HSEsol predicts that orthorhombic PbSrO3 has a V/N of 14.2 Å³ per atom. As measured, it has a volume of 14.54 Å³/atom (diffraction).

HSE06 with spin-orbit coupling predicts that skutterudite CoAs3 (geometry: r2SCAN) has a calculated band gap E_g of 0.57 eV. When it is measured, the band gap is 0.18 eV (skutterudite, polycrystal, hot-pressed, thermal gap from resistivity).

BLYP gives rock-salt AgBr (space group Fm-3m) a V/N of 27.1 Å³ per atom. Experimentally, it has a volume of 24.04 Å³/atom (diffraction).

HSEsol gives B2 TiCo (space group Pm-3m) a m_spin(Ti) of 0.47 μ_B and a m_spin(Co) of 1.71 μ_B.

revPBE+D3 predicts that Cu3MgO6H6Cl2 (space group P-3m1, No. 164) (remark: in its own antiferromagnetic order) has a net magnetization of 0.00 μ_B/atom.

AM05 gives NiLa3 (space group Pnma, No. 62) a length of lattice vector a of 7.007 Å, a lattice parameter b of 9.972 Å and a c-axis lattice parameter of 6.452 Å.

rVV10 gives GdIn3 (space group Pm-3m) a V/N of 25.9 Å³ per atom.

r2SCAN+U+rVV10 predicts that MnI2 (space group P-3m1) has a length of lattice vector a of 4.144 Å and a c-axis lattice parameter of 6.843 Å. In experiments on MnI2 (P-3m1), a = 4.16 Å.